First-principles data

Hf5SSe4Te5 (P3m1), same cell size and shape as Pt5SSe4Te5 | rev-vdW-DF2 | computed band gap: 0.0 eV
KBa2O6I (R-3) | vdW-DF-cx (remark: doubtful: the cell's symmetry or starting geometry may have kept it from a lower structure) | computed band gap: 3.1 eV
RuFeP2 (P21/m) | DFT (PBEsol) | computed band gap: 0.0 eV
β-USi2 (P6/mmm), under biaxial strain of +1% in the (10-10) plane | HSE06 hybrid DFT | computed band gap: 0.0 eV
Ru2CoPt4Ag (P4/mmm) | HSE06 hybrid DFT | computed band gap: 0.0 eV
Ti5Mo4 (P-3m1) | HSE06 hybrid DFT | computed band gap: 0.0 eV
Mo5V3 (Cmmm) | AM05 | computed band gap: 0.0 eV
Ti3AuIn2 (P4/mmm), +3% biaxial strain in the (001) plane | HSE06 hybrid DFT | computed band gap: 0.0 eV
BaGa2GeO6 (R-3) | SCAN+rVV10 | computed band gap: 3.9 eV
SrFeAlSe4 (P4/nbm), external pressure of 1 GPa | WC | computed band gap: 0.0 eV
eta-UO3 | LDA+U | computed band gap: 2.9 eV; vs expt.: UO3 (phase not stated): band gap 2.3 eV
Cu3SbSe4 (I-42m), ε = +2% along [001], all other strain components zero | HSE06 hybrid DFT | computed band gap: 0.0 eV; vs expt.: unstrained Cu3SbSe4 (I-42m): band gap 0.31 eV (300 K, reported gaps scatter widely, probably defects, absorption)
CO2 (R-3c), external pressure of 0.5 GPa | DFT-LDA | computed band gap: 6.4 eV
Fe2Co2Pt5Au3 (Cm) | PBEsol+DMFT | computed band gap: 0.0 eV
ThRhP (F-43m) | revM06 | computed band gap: 2.4 eV
Mg2Hg2ZnTe5 (R3m), R3m chemical order, 0% hetero-pairs | HSE06 hybrid DFT | computed band gap: 0.9 eV
delafossite YCuO2 (R-3m), +2.4% biaxial strain in the (10-10) plane, other dimensions held | QSGW | computed band gap: 5.2 eV; vs expt.: unstrained YCuO2 (phase not stated): optical gap 3.5 eV
Y2ScGaN4 (Pmm2) | HSE06 hybrid DFT | computed band gap: 1.6 eV
InGa5P2As4 (Pm), +2.4% biaxial strain in the (001) plane | HSE06 hybrid DFT | computed band gap: 1.0 eV
Ti3Co2Ga3 (P-62m) | DFT (PBEsol) | computed band gap: 0.0 eV
Ti2Ag (I4/mmm), [001] axis strained uniaxially by -2.25% | HSE06 hybrid DFT | computed band gap: 0.0 eV
Pd2Ni (I4/mmm), alternating spin-up and spin-down (110) planes | HSE06 hybrid DFT | computed band gap: 0.0 eV
Hf2CoPd9 (P4/mmm) | BEEF-vdW | computed band gap: 0.0 eV
Hf2TiWNi2Si6 (Cm) | LAK | computed band gap: 0.0 eV
FeSbO4 (I41md), under biaxial strain of +2.4% in the (001) plane, other dimensions fixed | r2SCAN meta-GGA | computed band gap: 1.2 eV
UCoSb2 (P4/nmm) | HSE06 hybrid DFT (remark: not the ground state) | computed band gap: 0.0 eV
Ba2YAuO6 (Fm-3m) | HSE06 hybrid DFT | computed band gap: 3.3 eV
BaAl2ZrO6 (R-3) | HSE06 hybrid DFT | computed band gap: 5.6 eV
Sc3CuSiS7 (P63), [1-100], [11-20] shear strain component = +3.38% | DFT-LDA | computed band gap: 1.5 eV
MgCl2, sheet, biaxial strain ε_∥ = +0.5% | GW (G0W0 from r2SCAN) (remark: doubtful) | computed band gap: 10.0 eV
ZrMnZn3Hg (R3m) | WC | computed band gap: 0.0 eV
PbSe (I4/mmm) | HSE06 hybrid DFT | computed band gap: 0.8 eV; vs expt.: PbSe (Fm-3m): band gap 0.26 eV (295 K, optical absorption edge)